DFT results

WTi4C5 [R-3m] was studied in r2SCAN meta-GGA, where its mean atomic volume equals 10.2 Å³/atom.
ordered Hf0.25Ti0.75O2 [Pm, No. 6] ((001) in-plane biaxial strain of +1%) was studied in DFT (PBE), where its hole effective mass (harmonic mean over directions) equals 3.043 m_e.
Within DFT (PBE), potassium tantalum niobium oxide (K2TaNbO6) [R3m, No. 160] ((0001) in-plane biaxial strain of +1.5%) is found to have a unit cell dimension a of 5.797 Å, a lattice parameter c of 13.93 Å, a theoretical density of 5.506 g cm⁻³, an average nearest-neighbor distance of 2.094 Å, a minimum distance from O to its nearest neighbors of 1.919 Å and a maximum first-shell bond length around oxygen of 2.164 Å.
Within MACE-MPA-0+D3(BJ) (machine-learned potential), ordered In0.5Ga0.5S [R3m, No. 160] is found to have an elastic stiffness coefficient c44 of 15.69 GPa.
In3PAsSb [P3m1, No. 156] was studied in PET-OMat-S (machine-learned potential), where its mean atomic volume equals 30.8 Å³/atom.
Within r2SCAN meta-GGA, thenardite (Na2SO4) [Fddd, No. 70] ((001) in-plane biaxial strain of -1.5%) is found to have a strain energy E_s of 2.403 meV atom⁻¹ and an average in-plane stress (tensile positive) of -1.787 GPa.
sodium tantalum niobium oxide (Na2TaNbO6) [R3, No. 146] (+1% strain along [0001], no Poisson relaxation) was studied in DFT (PBEsol), where its effective mass of electrons equals 0.74 m_e.
Al5GaP3As3 [P3m1, No. 156] ((0001) in-plane biaxial strain of +2%) was studied in DFT-LDA, where its calculated E_g^dir equals 1.187 eV.
indium gallium nitride (In5GaN6) [Pmm2, No. 25] was studied in DFT (PBE) (remark: without LO-TO splitting), where its top zone-centre optical mode equals 588 cm⁻¹.
defect chalcopyrite Ga2CdSe4 [I-4, No. 82] was studied in DFT (PBEsol) (remark: without LO-TO splitting), where its top zone-centre optical mode equals 253 cm⁻¹. Experimentally, it has a highest zone-centre phonon of 257 cm⁻¹ (single crystal, room-temperature Raman).
In2AlGaO6 [Cm] (-4.5% biaxial strain in the (100) plane) was studied in DFT (PBEsol), where its maximum first-shell bond length around oxygen equals 1.864 Å and its strain component in the direction normal to (100) equals 4.880 %.
InGaAlN3 [P3m1] (-0.75% biaxial strain in the (0001) plane) was studied in DFT (PBE), where its strain component in the direction normal to (0001) equals 0.343 %.
Within DFT-LDA, HfSSe [P3m1, No. 156] is found to have a bulk modulus K of 43 GPa.
titanium niobium silicide (TiNb2Si6) [C222, No. 21] was studied in PET-OMat-S (machine-learned potential) (remark: without LO-TO splitting), where its top zone-centre optical mode equals 390 cm⁻¹.
Within GLLB-SC, α-BeCl2 ((100) in-plane biaxial strain of +2%) is found to have an effective mass of electrons of 0.70 m_e.
PbZnSSe [P4/mmm] was studied in DFT (PBEsol), where its mean atomic volume equals 22.3 Å³/atom.